compound; symmetry; system; theory; remark; result; experiment
TaNb2N3; P-62m; on the lattice of TaW2N3; AM05; -; D(E) averaged from about 0.2 eV below to about 0.2 eV above EF 0.082 states/eV per atom; -
AlB2-type HfB2; -; -; DFT-PBE; -; D(E) averaged from about 0.2 eV below to about 0.2 eV above EF 0.100 states/eV per atom; -
L12 Pd3Y; -; -; DFT (LDA); -; "D(E) averaged from about 0.2 eV below to about 0.2 eV above EF 0.563 states/eV per atom; Fermi velocity averaged over the Fermi surface 4.164 10⁵ m/s; Hill shear modulus 66.02 GPa; modulus of elasticity (Hill average) 174.4 GPa; C11 222.5 GPa; C12 132.4 GPa"; -
Mo2WTa; Fm-3m; -; DFT (LDA); -; "D(E) averaged from about 0.2 eV below to about 0.2 eV above EF 0.462 states/eV per atom; Fermi velocity averaged over the Fermi surface 7.286 10⁵ m/s"; -
Ge2SiC; P-4m2; -1.5% biaxial strain in the (001) plane; DFT-PBEsol; -; "D(E) averaged from about 0.2 eV below to about 0.2 eV above EF 0.078 states/eV per atom; Hill shear modulus 74.41 GPa; modulus of elasticity (Hill average) 185.2 GPa; C11 211.3 GPa; C12 67.77 GPa; C13 76.91 GPa"; -
AlRu2W; Fm-3m; -; DFT (r2SCAN); doubtful: the average over energy may be far from the value at the Fermi level itself, and can even change the other way; D(E) averaged from about 0.2 eV below to about 0.2 eV above EF 1.184 states/eV per atom; -
MgSc; Pm-3m; on the lattice of MgLa; DFT-PBEsol; -; "D(E) averaged from about 0.2 eV below to about 0.2 eV above EF 1.429 states/eV per atom; Fermi velocity averaged over the Fermi surface 3.107 10⁵ m/s; intraband plasma frequency ωp (isotropic average) 3.787 eV; product of resistivity and electron mean free path, averaged over directions 11.75 10⁻¹⁶ Ω m²"; -
Heusler GaPd2Sc; -; -; DFT (LDA); -; "D(E) averaged from about 0.2 eV below to about 0.2 eV above EF 0.476 states/eV per atom; Fermi velocity averaged over the Fermi surface 6.212 10⁵ m/s"; -
NbGeSb; P4/nmm; -; DFT (r2SCAN); -; "D(E) averaged from about 0.2 eV below to about 0.2 eV above EF 0.237 states/eV per atom; intraband plasma frequency ωp (isotropic average) 2.180 eV; ħω_p,ab 2.235 eV; bare c-axis plasma frequency ωp,c 2.066 eV; product of resistivity and electron mean free path, averaged over directions 46.62 10⁻¹⁶ Ω m²; basal-plane ρλ 42.37 10⁻¹⁶ Ω m²"; -
Al6La; Pm-3m; -; DFT-PBEsol; doubtful: the average over energy may be far from the value at the Fermi level itself, and can even change the other way; D(E) averaged from about 0.2 eV below to about 0.2 eV above EF 1.008 states/eV per atom; -
Be; P6_3/mmc; at a pressure of 3 GPa; DFT-PBE; -; D(E) averaged from about 0.2 eV below to about 0.2 eV above EF 0.058 states/eV per atom; -
TaN; P-62m; -; DFT-PBE; -; D(E) averaged from about 0.2 eV below to about 0.2 eV above EF 0.092 states/eV per atom; -
TaMo; Pm-3m; -; optB88-vdW; -; "D(E) averaged from about 0.2 eV below to about 0.2 eV above EF 0.599 states/eV per atom; Fermi velocity averaged over the Fermi surface 7.954 10⁵ m/s; intraband plasma frequency ωp (isotropic average) 7.999 eV; product of resistivity and electron mean free path, averaged over directions 6.767 10⁻¹⁶ Ω m²"; -
AlB2-type MgB2; P6/mmm; -; DFT (r2SCAN); -; "D(E) averaged from about 0.2 eV below to about 0.2 eV above EF 0.218 states/eV per atom; Fermi velocity averaged over the Fermi surface 8.775 10⁵ m/s; intraband plasma frequency ωp (isotropic average) 7.097 eV; ħω_p,ab 7.271 eV; bare c-axis plasma frequency ωp,c 6.736 eV; product of resistivity and electron mean free path, averaged over directions 9.296 10⁻¹⁶ Ω m²"; plasma energy = 6.3 eV (in the basal plane, 295 K, ellipsometry and reflectivity), plasma energy = 6.3 eV (roughly, along c, from the spectral weight below 1.7 eV, at room temperature, by ellipsometry and reflectivity, on a single crystal)
hcp Re; -; (10-10)-plane biaxial strain: +1.5%; vdW-DF-C09; -; "D(E) averaged from about 0.2 eV below to about 0.2 eV above EF 0.797 states/eV per atom; intraband plasma frequency ωp (isotropic average) 7.706 eV; product of resistivity and electron mean free path, averaged over directions 5.901 10⁻¹⁶ Ω m²; strain-induced change in total energy 14.01 meV/atom; average in-plane normal stress (+ tensile, − compressive) 9.993 GPa"; -
PdW2B2; Immm; using the W2CoB2 cell parameters; DFT (LDA); -; D(E) averaged from about 0.2 eV below to about 0.2 eV above EF 0.304 states/eV per atom; -